Simulation summary

Task: estimate the vdW-DF3-opt2 result for In2TeSe (No. 1).
Answer: theoretical band gap 0.49 eV

Q: What does hybrid DFT (HSE06) give for BaSr3CaO5 (No. 8)?
A: The theoretical band gap is 4.11 eV.

Q: What does hybrid DFT (HSE06) give for Rb3AuCl2 (No. 139)?
A: The theoretical band gap is 3.45 eV.

Q: What does HISS give for Ca2Pb3O8 (No. 12) (under 15 GPa pressure)?
A: The theoretical band gap is 3.61 eV.

Task: estimate the hybrid DFT (HSE06) result for BaSrAsI (No. 160) (cell parameters taken from BaSrSbI).
Answer: theoretical band gap 2.26 eV

Task: estimate the r²SCAN+D3(BJ) result for Mg5CdHfO8 (No. 71).
Answer: theoretical band gap 3.98 eV

Q: What does hybrid DFT (HSE06) give for Ba4PI4Br (No. 12)?
A: The theoretical band gap is 2.39 eV.

Task: estimate the SCAN result for Cu2In2SSe3 (No. 5) (remark: doubtful: the gap is so narrow that the bands may be crossed or inverted).
Answer: theoretical band gap 0.09 eV
Experiment gives CuInSe1.5S0.5 (alloy, I-42d) a band gap of 1.1 eV (film, 295 K, optical transmission).

Task: estimate the hybrid DFT (HSE06) result for BaCuInSi2 (I-4m2).
Answer: theoretical band gap 0.00 eV

Task: estimate the r²SCAN+rVV10 result for Ta2GaB (No. 160) (cell parameters taken from Ta2GaC).
Answer: theoretical band gap 0.00 eV

Task: estimate the hybrid DFT (HSE06) result for GeSi2 (I41/amd) (-1% uniaxial strain along [100]).
Answer: theoretical band gap 1.03 eV

Task: estimate the DFT (PBEsol) result for Be2STe (No. 122) (+1.2% isotropic strain within the (001) plane).
Answer: theoretical band gap 1.93 eV

Q: What does PBEsol+DMFT give for Mn2CoGe (F-43m) (-2% biaxial strain in the (001) plane)?
A: The theoretical band gap is 0.00 eV.

Task: estimate the hybrid DFT (HSE06) result for YAuSn (No. 186).
Answer: theoretical band gap 0.00 eV

Task: estimate the hybrid DFT (HSE06) result for MnCoSi4 (No. 123).
Answer: theoretical band gap 0.00 eV

Task: estimate the RS-DDH result for Fr2Au6Se3S (No. 8).
Answer: theoretical band gap 2.68 eV

Task: estimate the DFT (r2SCAN) result for VIrAl2 (P4/mmm).
Answer: theoretical band gap 0.00 eV

Q: What does hybrid DFT (HSE06) give for Al2SnTe (No. 122)?
A: The theoretical band gap is 1.66 eV.

Task: estimate the r²SCAN+SOC result for Sr4ZrPb3O12 (No. 2) (+1.6% biaxial strain parallel to (010), zero out-of-plane strain).
Answer: theoretical band gap 1.51 eV

Q: What does hybrid DFT (HSE06) give for Cs2MoOF5 (I4mm)?
A: The theoretical band gap is 3.34 eV.

Task: estimate the HISS result for SiGeCl4 (No. 31) (+3% isotropic strain within the (100) plane).
Answer: theoretical band gap 3.27 eV

Task: estimate the TPSS result for RhCu (No. 221).
Answer: theoretical band gap 0.00 eV

Task: estimate the rSCAN result for LaInF6 (No. 225).
Answer: theoretical band gap 6.85 eV

Task: estimate the DFT (PBEsol) result for Cu5Au (No. 12) (cell parameters taken from Cu5In).
Answer: theoretical band gap 0.00 eV